DFT results

| compound | symmetry | system | theory | remark | result | expt. |
|---|---|---|---|---|---|---|
| ZnGePAs | Cc, monoclinic | S on the P site (S<sub>P</sub>), substituted fraction x = 1/8 | PBEsol | - | computed maximum bandgap in the neighbourhood of the Fermi energy 0.465 eV; computed E<sub>gap</sub> (HOMO-LUMO) 0.000 eV | - |
| Cd<sub>3</sub>Zn<sub>3</sub>S<sub>4</sub>Te<sub>2</sub> | Cm, monoclinic | - | r2SCAN | - | lattice parameter a 15.35 Å; b-axis length 4.142 Å; lattice parameter c 9.924 Å | - |
| CrB4 | Immm | O substituting for B, 1 in 24 | r2SCAN | - | substitution energy E<sub>sub</sub> 1.5 eV | - |
| La<sub>3</sub>Pt<sub>2</sub>Cu<sub>4</sub> | C2/m, monoclinic | (110)-oriented surface, 7.9 Å slab | BEEF-vdW | - | DOS within ~0.2 eV of E<sub>F</sub> 0.650 states/eV per atom | - |
| RbAuS<sub>2</sub> | Cmcm, orthorhombic | - | PBEsol | without LO-TO splitting | highest optical phonon frequency at Γ 349 cm-1 | - |
| Sr<sub>2</sub>Ca<sub>2</sub>In<sub>2</sub>N | I4<sub>1</sub>/amd, tetragonal | (110)-oriented surface, 5.5 Å slab | HSE06 | - | workfunction 2.8 eV | - |
| Ti3Mo2 | - | (0001) film, about 9 Å thick ({111} on the underlying cubic axes), with V for the outermost Ti | MS0 | - | magnetic moment 0.3 μ_B/atom | - |
| Ba<sub>2</sub>IrO<sub>6</sub> | Fm-3m, cubic | - | r2SCAN | - | DOS within ~0.2 eV of E<sub>F</sub> 0.625 states/eV per atom | - |
| CdZrF<sub>6</sub> | Fm-3m, cubic | neutral Zr vacancy defect (Vac<sub>Zr</sub>), simulation box of 32 atoms | PBEsol | - | net μ<sub>spin</sub> per cell 4 μB; max. atomic spin moment m<sub>s</sub> 0.445 μB | - |
| B2 ScZn | Pm-3m, cubic | (110)-oriented surface, 9.3 Å slab | PBEsol | - | workfunction 3.9 eV | - |
| Hf2Ta2S4TeSe3 | - | sheet | PBEsol | doubtful | workfunction 5.0 eV | - |
| BeZn<sub>4</sub>S<sub>5</sub> | I-4m2, tetragonal | - | PBEsol | - | compression modulus 82 GPa | - |
| BaCdOSe | P6<sub>3</sub>mc, hexagonal | Al on the Cd site (Al<sub>Cd</sub>), substituted fraction x = 1/8 | r2SCAN | - | substitution energy E<sub>sub</sub> -0.7 eV | - |
| Cu<sub>2</sub>CdGeS<sub>3</sub>Se | Cm, monoclinic | (010)-oriented surface, 7.8 Å slab | HSE03 | - | computed minimum vertical band gap 2.164 eV | - |
| B2 CoAl | Pm-3m | As substituting for Al, 6.25% As | PBEsol | - | DOS within ~0.4 eV of E<sub>F</sub> 0.572 states/eV per atom; spin polarisation near the Fermi level 9.10 %; net μ<sub>spin</sub> per cell 1.829 μB; max. atomic spin moment m<sub>s</sub> 0.133 μB | - |
| Ca<sub>6</sub>Pd<sub>5</sub>Ag | Cmmm, orthorhombic | - | r2SCAN-L | doubtful: it includes the strain energy of another functional's geometry | ΔH<sub>f</sub> -0.6 eV atom⁻¹ | - |
| Ni<sub>2</sub>BiSbAs<sub>2</sub> | P2<sub>1</sub>, monoclinic | - | PET-OMat-S (machine-learned potential) | - | volume per atom 19 Å3/atom | - |
| LaNbSi<sub>3</sub> | P6<sub>3</sub>/mmc, hexagonal | neutral Nb interstitial (Nb<sub>i</sub>), simulation box of 30 atoms | SCAN+rVV10 | - | DOS within ~0.4 eV of E<sub>F</sub> 0.394 states/eV per atom | - |
| YSc2Zn | P4/mmm | neutral B interstitial, 32-atom cell, from the pure elements | PBEsol | - | ΔE<sub>f</sub> 0.1 eV | - |
| Ni<sub>6</sub>Zn<sub>2</sub>Ge | - | thin film exposing the (10-10) face, ≈12-Å-thick layer, indices in the ordered crystal's lattice basis | AM05 | - | computed energy band gap 0.0 eV | - |
| rutile SnO2 | P42/mnm | - | SevenNet-0+D3(BJ) (machine-learned potential) | - | volume per atom 12 Å3/atom | volume 11.91 Å³/atom (diffraction) |
| ZnIn<sub>2</sub>MnO<sub>6</sub> | R3, rhombohedral | Ge on the In site (Ge<sub>In</sub>) (site 1 of 2), substituted fraction x = 1/8 | r2SCAN | - | lattice parameter a 5.246 Å; lattice parameter c 13.81 Å; average distance from the dopant site to its 6 nearest neighbors 1.955 Å; lattice volume change on a per-atom basis -0.947 % | - |
| HfTiSe2Te2 | P-3m1 | neutral Se-on-Te antisite, 54-atom cell | HSE06+D3(BJ) | - | DOS within ~0.4 eV of E<sub>F</sub> 0.304 states/eV per atom | - |
| PtNi<sub>2</sub>Cu<sub>3</sub> | P-6m2, hexagonal | (11-20)-oriented surface, 7.7 Å slab | r2SCAN | - | magnetic moment 0.1 μ_B/atom | - |
| In5AlN5As | P3m1 | Ge substituting for Al, 1 in 4 | PBEsol+D3(BJ) | doubtful: it includes the strain energy of another functional's geometry | substitution energy E<sub>sub</sub> 2.8 eV | - |
| ordered Mg<sub>0.25</sub>Zn<sub>0.75</sub>Se<sub>0.5</sub>Te<sub>0.25</sub>S<sub>0.25</sub> | Cm, monoclinic | - | r2SCAN | - | transverse acoustic velocity v<sub>T</sub> in polycrystalline form 2.352 km s⁻¹; Debye temperature derived from elastic moduli 271.2 K | - |
| FeAl<sub>6</sub> | Cmcm, orthorhombic | Hf on the Al site (Hf<sub>Al</sub>) (site 2 of 3), substituted fraction x = 1/24 | r2SCAN | - | lattice parameter a 7.462 Å; b-axis length 6.482 Å; lattice parameter c 8.632 Å; average distance from the dopant site to its 11 nearest neighbors 2.827 Å; lattice volume change on a per-atom basis 1.650 % | - |
| AgSn4Sb5 | I4/mmm | - | PET-OMat-S (machine-learned potential) | - | Voigt–Reuss–Hill shear modulus 22.01 GPa; Young's modulus (Voigt–Reuss–Hill average) 58.05 GPa; c<sub>11</sub> 83.82 GPa; c<sub>12</sub> 61.73 GPa; c<sub>13</sub> 12.56 GPa; c<sub>33</sub> 139.1 GPa | - |
| BaIn<sub>2</sub>Te<sub>4</sub> | P4/nbm, tetragonal | (101)-oriented surface, 13.6 Å slab | vdW-DF3-opt2 | doubtful: it includes the strain energy of another functional's geometry | surface energy γ 0.5 J m-2 | - |
| HfTiInN | P-3m1, trigonal | neutral N vacancy defect (Vac<sub>N</sub>) (next to 6 Ti), simulation box of 32 atoms | PBEsol+DMFT | - | largest lasting magnetic moment of any d shell in the paramagnetic regime 0.215 μB; largest instantaneous d-shell magnetic moment 1.607 μB | - |
| cubic perovskite SrFeO<sub>3</sub> | - | Cr on the Fe site (Cr<sub>Fe</sub>), substituted fraction x = 1/7 | r2SCAN | - | substitution energy E<sub>sub</sub> -1.5 eV | - |
| L10 TaIr | - | neutral Ta vacancy defect (Vac<sub>Ta</sub>), 32-atom simulation cell, Ta-rich chemical potentials | HSE06 | doubtful: it includes the strain energy of another functional's geometry | ΔE<sub>f</sub> 2.6 eV | - |